First-principles data

At the r2SCAN level, B7 N1 P6 (No. 119) shows a volume of 11 Å³/atom.
According to GAM, Ge4 Ta1 Zr5 (No. 83) has a volume of 19 Å³/atom.
According to SevenNet-l3i5 (machine-learned potential), Al1 Ce1 Ni1 (No. 189) has a volume of 18 Å³/atom.
At the OFR2 level, Al1 Mg2 Pt1 (No. 194) shows a volume of 17 Å³/atom.
At the PET-OMAD-S (machine-learned potential) level, Pd1 Te1 (No. 225) shows a volume of 21 Å³/atom. As measured, Pd1 Te1 (P63/mmc) has a volume of 21.17 Å³/atom (diffraction).
According to r2SCAN, antiperovskite Ba<sub>3</sub>SnO has a volume of 33 Å³/atom. When it is measured, the volume is 32.34 Å³/atom (diffraction).
At the r2SCAN level, RuNi4 (Immm) shows a volume of 11 Å³/atom.
According to PBEsol, Ca4Ag3Ge (R-3m) has a volume of 24 Å³/atom.
According to GAM, cubic perovskite BaSiO<sub>3</sub> (No. 221) has a volume of 11 Å³/atom.
According to r2SCAN, Al1 Li1 Se2 (No. 122) (uniaxial [100] strain of -2.4%) has a volume of 23 Å³/atom.
At the r2SCAN level, In3 Ni2 (No. 164) (uniaxial [0001] strain of -2.4%) shows a volume of 17 Å³/atom. In the lab, unstrained In3 Ni2 (P-3m1) shows a volume of 17.65 Å³/atom (diffraction).
According to PET-OMat-S (machine-learned potential), Al3 C2 N1 Ti6 (No. 182) (-0.75% (0001) biaxial strain) has a volume of 14 Å³/atom.
At the vdW-DF-cx level, Ge2 Hf1 Ta1 V2 (No. 99) shows a volume of 15 Å³/atom.
According to PBEsol, Ag2 Mn2 Ni1 O6 (No. 146) (under 6 GPa) has a volume of 11 Å³/atom.
At the LDA level, RaCrS2 (P4/nmm) shows a volume of 23 Å³/atom.
At the r2SCAN level, α-quartz SiO2 (P3221) shows a volume of 13 Å³/atom. Experimentally, it has a volume of 12.58 Å³/atom (diffraction).
According to PBEsol, Mg3Hg2SeTe4 (R3m) (-1% biaxial strain in the (0001) plane) has a volume of 32 Å³/atom.
According to r2SCAN, In2AlAsSb2 (F222) has a volume of 25 Å³/atom.
At the PBEsol level, β-CrPO4 (Cmcm) (spins alternating (110) planes) shows a volume of 10 Å³/atom. As measured, CrPO4 (Imma) has a volume of 11.74 Å³/atom (diffraction).
According to revTPSS, TaRuGe (P-6m2) has a volume of 15 Å³/atom.
At the SOGGA level, B4 Ni2 Ta1 (No. 71) (under 4.5 GPa) shows a volume of 8 Å³/atom.
According to SevenNet-0 (machine-learned potential), Ge2 O7 Pb3 (No. 167) has a volume of 18 Å³/atom.
At the PBEsol level, C2 N2 Ta1 W3 (No. 8) shows a volume of 10 Å³/atom.
At the SOGGA11 level, Ge5 S1 Se2 Te2 (No. 166) shows a volume of 22 Å³/atom.